First-principles data

alpha-GeSe (space group Pnma), -1% biaxial strain in the (001) plane | DD-r²SCANH | theoretical bandgap energy: 1.41 eV [experiment: unstrained GeSe (Pnma): band gap 1.2 eV (optical)]
NiGaP (space group F4̄3m, No. 216), on the lattice of NiAlP | MS2 | theoretical bandgap energy: 0.00 eV
monocalcium aluminate (space group P2₁/m, No. 11) | DFT-HSE06 | theoretical bandgap energy: 6.92 eV
Sr2Cu2ZrSe5 (space group C2/m) | rVV10 | theoretical bandgap energy: 0.00 eV
Ga₃P₂As (space group P3m1, No. 156), +3% biaxial strain in the (0001) plane, other dimensions held | DFT-HSE06 | theoretical bandgap energy: 1.64 eV
Ti₆O (space group P3̄1m, No. 162), +1.2% uniaxial strain along [0001] | r²SCAN+rVV10 | theoretical bandgap energy: 0.00 eV
r-BN (space group R3m), at 1 GPa | rev-vdW-DF2 | theoretical bandgap energy: 4.03 eV [experiment: BN (3-layer polytype, R3m) at ambient pressure: optical gap 5.95 eV (8 K, micro-photoluminescence)]
Mo₆AlSi (space group Pm3̄, No. 200) | DFT-PBEsol | theoretical bandgap energy: 0.00 eV
RbSc₂Cl₇ (space group Cmmm, No. 65), +1.5% biaxial strain in the (001) plane | evGW@r²SCAN | theoretical bandgap energy: 6.61 eV
ordered Sn₀.₂₅Si₀.₂₅Ge₀.₅ (space group Pmm2, No. 25), at 4.5 GPa | SCAN | theoretical bandgap energy: 0.00 eV
GaBiTeSe (space group Cm) | evGW@r²SCAN | theoretical bandgap energy: 0.33 eV
ordered BeMgS₀.₅Te₁.₅ (space group P4̄m2, No. 115) | DD-RSH-CAM | theoretical bandgap energy: 3.09 eV
CaSc2Au3 (space group P4/mmm) | rev-vdW-DF2 | theoretical bandgap energy: 0.00 eV
zirconium ditelluride (space group R3̄m, No. 166), +2.4% uniaxial strain along [11-20], other dimensions held | HSE06+D3(BJ) | theoretical bandgap energy: 0.00 eV
Rb₂PtSe₂ (space group Immm, No. 71), on the lattice of Rb2PtS2 | DFT-HSE06 | theoretical bandgap energy: 2.08 eV
Ba₅Ta₄O₁₅ (space group P3̄m1, No. 164), +1% biaxial strain in the (0001) plane | DFT-HSE06 | theoretical bandgap energy: 4.46 eV [experiment: unstrained Ba5Ta4O15 (layered perovskite type, P-3m1): band gap 3.9 eV (powder)]
ordered Mg₀.₈Zn₀.₂O (space group I4/m, No. 87), +1% biaxial strain in the (100) plane | DFT-PBEsol | theoretical bandgap energy: 3.16 eV
magnesium selenide (space group P4₂/mnm, No. 136) | DD-r²SCANH | theoretical bandgap energy: 4.49 eV [experiment: MgSe (zinc blende, F-43m): band gap 4.05 eV (300 K)]
GaAl₂As₃ (space group I4̄m2, No. 119), +2% uniaxial strain along [001], other dimensions held | PBEsol+SOC | theoretical bandgap energy: 1.02 eV
B-vanadium(V) oxide | BEEF-vdW | theoretical bandgap energy: 1.35 eV [experiment: V2O5 (Pmmn): band gap 2.23 eV]
LiSrSb (space group P4/nmm, No. 129) | PBEsol+SOC | theoretical bandgap energy: 0.49 eV
K₅RbOTe₂ (space group I4mm, No. 107) | r²SCAN+D3(BJ)-ATM | theoretical bandgap energy: 1.85 eV
LaAu2Ge2 (space group I4/mmm) | MS2 | theoretical bandgap energy: 0.00 eV
NbRuPdCu (space group Pmmm, No. 47) | AM05 | theoretical bandgap energy: 0.00 eV